Computed values

zinc-blende ZnS (F-43m), +1% biaxial strain in the (110) plane by evGW0@r2SCAN → theoretical direct band gap 3.632 eV [observed: unstrained ZnS (zinc blende, F-43m): band gap 3.7 eV]
LaLuV2O8 (I-4m2) by optB88-vdW (remark: doubtful: it includes the strain energy of another functional's geometry) → excess enthalpy over a mechanical mixture of I41/amd LaVO₄ and I41/amd LuVO₄ 28.48 meV per atom
SnPb₃SeTe₃ (P4/mmm, No. 123), +1% biaxial strain in the (001) plane by DFT-PBEsol (remark: without LO-TO splitting) → maximum zone-center phonon frequency (no LO-TO splitting) 119 cm-1
ordered Mo₀.₅W₀.₅C (P6₃/mmc, No. 194) by SCAN → near-Fermi-level density of states (DOS, window half-width ≈ 0.2 eV) 0.259 states/eV per atom
RhLiF₄ (Cmmm, No. 65), +2.4% uniaxial strain along [010] by Hartree-Fock+SOC → energy relative to the unstrained structure 0.559 meV per atom, σ_uniaxial (tensile > 0) 0.606 GPa
Pd₃Na₂O₄ (Immm, No. 71), +1% uniaxial strain along [001] by DFT-HSE06 (remark: doubtful: the k-points may have missed a band edge, or a crossing of bands) → theoretical bandgap energy 2.0 eV
Al₂MgGeO₆ (R3, No. 146) by r2SCAN+D3(BJ)-ATM (remark: doubtful: it includes the strain energy of another functional's geometry) → formation energy from the elements -2.8 eV per atom
Au₃Cr (Pm-3m, No. 221) by optB88-vdW+SOC → near-Fermi-level density of states (DOS, window half-width ≈ 0.2 eV) 0.463 states/eV per atom, maximum local spin moment 3.739 μ_B, largest orbital moment magnitude on any atom 0.039 μ_B
CdBeO₂ (I-42d, No. 122) by DFT-PBEsol → average volume per atom 10 Å³/atom
Au₂InSb (P1, No. 1) by mBEEF → theoretical bandgap energy 0.0 eV
CuS (Pmmn, No. 59) by HSE06+D3(BJ) (remark: without LO-TO splitting) → maximum zone-center phonon frequency (no LO-TO splitting) 324 cm-1 [observed: CuS (P63/mmc): highest zone-centre phonon 475 cm⁻¹ (film, Raman spectroscopy)]
rutile SnO₂ (P4₂/mnm, No. 136), -3% biaxial strain in the (110) plane by PET-OMat-S+D3(BJ) (machine-learned potential) → average volume per atom 12 Å³/atom [observed: unstrained SnO2 (P42/mnm): volume 11.92 Å³/atom (diffraction)]
Al₂PTaO₈ (Cmmm, No. 65) by SevenNet-l3i5 (machine-learned potential) → GH 132.1 GPa, Young's modulus E in the Hill approximation 326.9 GPa, isotropic Poisson ratio (VRH) 0.237, vL (polycrystal) 8.123 km s⁻¹, speed of sound (shear waves, polycrystal) 4.768 km s⁻¹, θD from elastic constants 746.2 K
Ni₂CaP₂ (I4/mmm, No. 139) by HSEsol → average volume per atom 14 Å³/atom
MgCaSrAs₂ (Cmc2₁, No. 36) by r2SCAN+D3(BJ)-ATM → hole effective mass (harmonic mean over directions) 0.373 m0
Ag₂Ca (Imma, No. 74) by DFT-PBEsol → average volume per atom 22 Å³/atom [observed: volume 23.05 Å³/atom (diffraction)]